Computed values

We ran SevenNet-l3i5 (machine-learned potential) on Ba2Ag2S2Se (space group C2/m) (+1.5% biaxial strain in the (001) plane) and found that its energy relative to the unstrained cell is 2.953 meV/atom and its mean in-plane stress, positive in tension is 1.075 GPa.
We ran r2SCAN+rVV10 on Hf₂Zr₂O (space group P3̄m1, No. 164) and found that its volume is 18.6 Å³ per atom.
When ZrTiGe (space group P6̄2m, No. 189) is calculated with TPSS, the formation energy is -0.83 eV per atom.
When In3Ga3P5As (space group P3m1) is calculated with PBEsol, the shear modulus (Hill average) is 37.50 GPa, the Young's modulus (Hill average) is 95.63 GPa, the elastic constant C11 is 125.4 GPa, the elastic constant C12 is 44.49 GPa and the elastic constant C13 is 38.28 GPa.
When Ca₂SCl₂ (space group R3̄m, No. 166) is calculated with r2SCAN+D3(BJ), the lowest optical phonon at the zone centre (negative if imaginary) is 93.99 cm⁻¹, the mean lattice thermal conductivity at 300 K is 6.270 W/(m K), the lattice thermal conductivity across the c axis at 300 K is 8.666 W/(m K) and the mean lattice thermal conductivity at 300 K with a single isotope of each element is 6.408 W/(m K).
We ran PBEsol on scheelite-type SrWO₄ (uniaxial strain ε = +0.8% along [110]) (remark: without LO-TO splitting) and found that its highest zone-center phonon frequency is 914 cm⁻¹. In experiments on unstrained SrWO4 (I41/a), the highest zone-centre phonon is 921 cm⁻¹ (room-temperature Raman scattering).
We ran PET-MAD-S 1.6 (machine-learned potential) on Lu₂InSe (space group R3̄m, No. 166) and found that its shear modulus (Hill average) is 27.61 GPa, its Young's modulus (Hill average) is 72.41 GPa, its elastic constant C11 is 103.7 GPa, its elastic constant C12 is 42.81 GPa, its elastic constant C13 is 46.42 GPa and its elastic constant C33 is 96.05 GPa.
We ran PBEsol on IrGa₂ (space group Immm, No. 71) and found that its volume is 16.8 Å³ per atom. When IrGa2 (Cmcm) is measured, the volume is 15.32 Å³/atom (diffraction).
We ran r2SCAN on CsAuC₂ (space group P4/mmm, No. 123) (remark: without LO-TO splitting) and found that its highest zone-center phonon frequency is 2020 cm⁻¹. Experiment gives it a highest zone-centre phonon of 1993 cm⁻¹ (powder, Raman).
We ran LDA (VWN) on PtAg₂Cu₄ (space group I4/mmm, No. 139) and found that its density of states within about 0.2 eV of the Fermi level is 0.333 states/eV per atom.
When ordered In₀.₂₅Ga₀.₅Al₀.₂₅P (space group Pm, No. 6) is calculated with r2SCAN, the lattice constant a is 6.824 Å, the lattice constant b is 3.937 Å, the lattice constant c is 6.837 Å, the density is 3.884 g/cm³, the mean distance to the nearest neighbour is 2.385 Å and the β of the conventional cell is 109.4 °.
We ran r2SCAN on Y₂BiO₂ (space group I4/mmm, No. 139) (+4.5% [100] uniaxial strain, lateral dimensions fixed) (remark: doubtful) and found that its energy relative to the unstrained cell is 15.46 meV/atom.
We ran LDA on Li₄OBr₂ (space group I4/mmm, No. 139) (remark: without LO-TO splitting) and found that its highest zone-center phonon frequency is 548 cm⁻¹.
When In₂SbBi (space group P4̄m2, No. 115) is calculated with r2SCAN+rVV10, the volume is 36.4 Å³ per atom.
We ran vdW-DF3-opt1 on SnCd₄SeTe₄ (space group R3m, No. 160) (remark: doubtful: it includes the strain energy of another functional's geometry) and found that its formation energy is -0.32 eV per atom.
We ran r2SCAN on ZrSi2O6 (space group C2/m) (remark: without LO-TO splitting) and found that its highest zone-center phonon frequency is 943 cm⁻¹.
We ran HSEsol on ordered Sc₀.₇₅In₀.₂₅N (space group P4/mmm, No. 123) (uniaxial strain ε = +0.5% along [001]) and found that its calculated band gap is 1.30 eV.
We ran rev-vdW-DF2 on Rh3AsP (space group I212121) (+0.8% biaxial strain in the (100) plane) and found that its density of states within about 0.2 eV of the Fermi level is 0.519 states/eV per atom.
We ran HSE06+D3 on cyclohexaselenium (Se) (under 6 GPa) and found that its change in volume is -25.46 %.
We ran PBEsol on MgIr₃ (space group Imm2, No. 44) (under 12 GPa) and found that its volume is 13.7 Å³ per atom.
We ran HISS on VF2Cl2 (space group P2/c) (at 6 GPa) and found that its largest spin moment on one atom is 0.884 μB.
We ran r2SCAN on ZnIn₃BiTe₄ (space group P1, No. 1) and found that its lowest optical phonon at the zone centre (negative if imaginary) is 45.45 cm⁻¹.
We ran LDA on NbIrNiAl (space group F4̄3m, No. 216) and found that its volume is 13.8 Å³ per atom.
When stannite-type Cu₂ZnSnSe₄ (uniaxial strain ε = -0.8% along [110]) is calculated with PBEsol+U, the volume is 22.5 Å³ per atom. In experiments on unstrained Cu2ZnSnSe4 (I-42m), the volume is 22.93 Å³/atom (diffraction).